DFT results

We ran optB88-vdW on Cd3Pb2Se4Te (space group R3m) and found that its volume is 35.4 Å³/atom.

We ran DFT (r2SCAN) on V4Mo3Mn (space group P4/mmm) and found that its volume is 13.7 Å³/atom.

When ZrTiSi3 (space group Cmmm) is calculated with hybrid DFT (HSE06), the volume is 16.9 Å³/atom.

When Fe3NiSi4 (space group R3) is calculated with SevenNet-0 (machine-learned potential), the volume is 11.1 Å³/atom.

When CrBiTe2 (space group R-3m) is calculated with DFT (PBEsol), the volume is 28.2 Å³/atom.

We ran MS2 on Ga3AlP2As2 (space group Fmm2) (+0.5% (100) biaxial strain) and found that its volume is 21.9 Å³/atom.

When Ca3WO6 (space group Fm-3m) (external pressure of 3 GPa) is calculated with DFT (PBEsol), the volume is 13.3 Å³/atom. Measurements on Ca3WO6 (P21/c) at ambient pressure find a volume of 12.91 Å³/atom (diffraction).

When Ta5W4Mo (space group P4/mmm) (-1.5% uniaxial strain along [110]) is calculated with EAM (force field), the volume is 16.7 Å³/atom.

We ran PET-OMat-S (machine-learned potential) on Ti2WAl2 (space group C2/m) (-2.4% (001) biaxial strain) and found that its volume is 15.6 Å³/atom.

When ZrTa3Pt2Ge4 (space group P-1) is calculated with PET-OMAD-S (machine-learned potential), the volume is 16.5 Å³/atom.

When V3Fe2 (space group C2/m) is calculated with MACE-MPA-0 (machine-learned potential), the volume is 12.1 Å³/atom.

When Hg2Zn5S5Se2 (space group R3m) (-0.8% biaxial strain in the (0001) plane) is calculated with MACE-MPA-0 (machine-learned potential), the volume is 22.8 Å³/atom.

We ran PET-OMat-S (machine-learned potential) on WTiCrC3 (space group P-6m2) (P-6m2 order with 14% unlike pairs) and found that its volume is 9.8 Å³/atom.

We ran DFT (PBEsol) on HfSb (space group Fm-3m) and found that its volume is 23.6 Å³/atom.

When Sc2Pd9Ga (space group P4/mmm) is calculated with MACE-MPA-0 (machine-learned potential), the volume is 16.0 Å³/atom.

When half-Heusler ErNiSb is calculated with DFT (r2SCAN), the volume is 20.6 Å³/atom. Experimentally, it has a volume of 20.55 Å³/atom (diffraction).

When Hf3S4Te2 (space group P3m1) is calculated with rev-vdW-DF2, the volume is 24.5 Å³/atom.

When In2GaSe2S (space group P3m1) (external pressure of 0.5 GPa) is calculated with rev-vdW-DF2, the volume is 26.6 Å³/atom.

We ran DFT (PBEsol) on ScZr4TiSn4 (space group P4/m) and found that its volume is 21.8 Å³/atom.

We ran DFT (r2SCAN) on SrPbHf2O6 (space group Pmma) (Pmma-type order, 33% pairs of dissimilar atoms) and found that its volume is 13.7 Å³/atom.

We ran GFN1-xTB (tight binding) on ordered In0.6Al0.4P (space group P4/mmm) and found that its volume is 20.0 Å³/atom.

We ran PET-OMat-S+D3(BJ) (machine-learned potential) on TiPt2S6 (space group R-3) and found that its volume is 18.4 Å³/atom.

When stannite Cu2HgSnSe4 (space group I-42m) (-1.2% (001) biaxial strain) is calculated with DFT (r2SCAN), the volume is 24.5 Å³/atom. Experiment gives unstrained Cu2HgSnSe4 (I-42m) a volume of 24.25 Å³/atom (diffraction).

When Co5Ge (space group P-3m1) (at 10 GPa) is calculated with DFT (r2SCAN), the volume is 10.8 Å³/atom.